DFT results

## Al₂Co₂Ti (R3m), -1% strain applied along the [0001] axis
PBEsol+DMFT results
long-time d-shell moment in the paramagnet (maximum over sites): 0.381 Bohr magnetons
largest instantaneous d-electron local moment: 1.650 Bohr magnetons
quasiparticle mass enhancement 1/Z: 1.576

## IrErSi₃ (I4mm), +0.8% strain applied along the [001] axis
GGA-PBEsol results
DOS within ~0.2 eV of E_F: 1.609 states/eV per atom
spin polarisation near the Fermi level: -84.83 %
maximum spin magnetic moment on a single atom: 2.468 Bohr magnetons
strain energy per atom: 0.522 meV per atom
applied uniaxial stress (σ > 0 for tension): 1.353 GPa

## Ca₄Mg₂As₂BiSb (Cm)
LAK results
m_h* (harmonic average over directions): 0.412 mₑ

## Nb₆Co (I4/mmm), +0.75% strain applied along the [001] axis
PET-MAD-S 1.6 (machine-learned potential) results
strain energy per atom: 0.401 meV per atom
applied uniaxial stress (σ > 0 for tension): 1.066 GPa

## Zn₄Hg₃Te₇ (R3m), R3m ordered phase, 43% dissimilar pairs
Stillinger-Weber (force field) results
lowest optical phonon frequency at Γ (imaginary shown as negative): 18.05 cm-1

## V₂ZrC (Cmcm), biaxially strained by +1.2% in the (010) plane
PET-OMat-S (machine-learned potential) results
volume per atom: 13.1 Å^3/atom

## CdGeCl₆ (R3̄)
DD-r2SCANH results
calculated band gap: 3.76 eV

## ZrSi₂ (zirconium disilicide) (P6₂22)
r2SCAN+SOC results
volume per atom: 16.6 Å^3/atom
expt.: ZrSi2 (Cmcm): volume 16.71 Å³/atom (diffraction)

## CdIn₂SrCl₆ (R3)
HSE12 results
calculated direct gap E_g,dir: 4.634 eV

## B₄N₂PBi (Cm)
TM results
remark: doubtful: it includes the strain energy of another functional's geometry
E_f: 0.11 eV atom⁻¹

## Mg₂SnCdO₄ (Pmm2)
LDA results
remark: doubtful: it includes the strain energy of another functional's geometry
E_f: -1.82 eV atom⁻¹

## PbZnCu₂S₄ (I4̄2m)
GGA-PBEsol results
remark: doubtful: it relaxed to a cell whose proportions differ from the given one's by over 8%
DOS within ~0.2 eV of E_F: 0.286 states/eV per atom

## Zr₃Sr₂O₈ (C2/m), under an applied pressure of 4 GPa
r2SCAN+D3(BJ)-ATM results
volume per atom: 14.8 Å^3/atom

## Pb₃CdZr₅ (P6₃/mcm), biaxially strained by -1% in the (0001) plane
MACE-MPA-0 (machine-learned potential) results
volume per atom: 22.8 Å^3/atom

## Ir₄SiGe (Pmn2₁), keeping the Co₄SiGe lattice
r²SCAN results
DOS within ~0.4 eV of E_F: 0.332 states/eV per atom
Hill shear modulus: 283.9 GPa
modulus of elasticity (Hill average): 764.1 GPa
Poisson's ratio (Voigt–Reuss–Hill average): 0.346
v_L (polycrystal): 7.385 km/s
transverse sound velocity v_t of the polycrystalline aggregate: 3.585 km/s

## FeSc₃S₆ (R3̄), AFM stacking of FM (0001) layers
HSE06 results
remark: doubtful
calculated band gap: 0.57 eV

## CoRu₂Mn (I4/mmm)
SevenNet-l3i5 (machine-learned potential) results
remark: not the ground state
lowest optical phonon frequency at Γ (imaginary shown as negative): 138.6 cm-1

## BiSb5Te9 (P3m1)
r2SCAN+D3(BJ) results
elastic stiffness constant C13: 18.51 GPa
elastic stiffness constant C33: 33.53 GPa
elastic stiffness constant C44: 21.23 GPa
Poisson's ratio (Voigt–Reuss–Hill average): 0.230

## Fe₂Sr₂O₅ (Pbcm), uniaxially strained by +1.6% along [010], zero transverse strain
HSE06 results
maximum spin magnetic moment on a single atom: 4.152 Bohr magnetons
expt.: unstrained Fe2Sr2O5 (Pnma): ordered moment 4.5 μB (for Fe, 77 K)

## ThOF₂ (thorium oxide difluoride) (Pmmn)
r²SCAN results
ρ: 9.394 g/cm^3
mean nearest-neighbour distance: 2.390 Å
a-axis length: 3.915 Å
unit-cell parameter b: 4.706 Å
unit-cell parameter c: 5.488 Å
mean O-site bond distance (CN = 16): 2.873 Å
expt.: ThOF2 (phase not stated): density 9.1 g/cm³

## TiPbZnMgO₆ (R3)
HLE17 results
m_h* (harmonic average over directions): 1.741 mₑ

## Cr₂V₂NbTa (Imm2)
GGA-PBEsol results
volume per atom: 14.1 Å^3/atom

## C₁₄H₁₀B₂Cl₄O₄ (P1̄)
DD-RSH-CAM+SOC results
calculated band gap: 5.30 eV

## C₈H₈OS₂ (P1̄)
HSE06+D3 results
calculated direct gap E_g,dir: 2.915 eV

## Cu4GeTe5 (R-3m)
r2SCAN+rVV10 results
remark: doubtful
DOS within ~0.2 eV of E_F: 0.536 states/eV per atom

## β-MoB (Cmcm), -1.6% uniaxial strain along [010]
r²SCAN results
strain energy per atom: 3.653 meV per atom
applied uniaxial stress (σ > 0 for tension): -7.215 GPa

## anti-rutile dititanium nitride
SCAN results
DOS within ~0.2 eV of E_F: 0.462 states/eV per atom

## Ba2AuCuAs2 (P-6m2), at 2 GPa
OFR2 results
DOS within ~0.2 eV of E_F: 0.095 states/eV per atom

## Cs3TaSe4 (I-42m)
MS-PBEl results
electron effective mass m*: 1.06 mₑ

## In₂Si₂O₇ (indium pyrosilicate) (P2₁/c)
r²SCAN results
volume per atom: 11.9 Å^3/atom
expt.: In2Si2O7 (C2/m): volume 11.89 Å³/atom (300 K, diffraction)

## MnBaAs₂ (I4/mmm), under an applied pressure of 1.5 GPa
r2SCANh results
maximum spin magnetic moment on a single atom: 3.834 Bohr magnetons

## Pd₇Fe₂ (P6̄2m), keeping the Fe₂Ni₇ lattice
r²SCAN results
mean nearest-neighbour distance: 2.382 Å
d_avg (Pd site to first-shell neighbours): 2.506 Å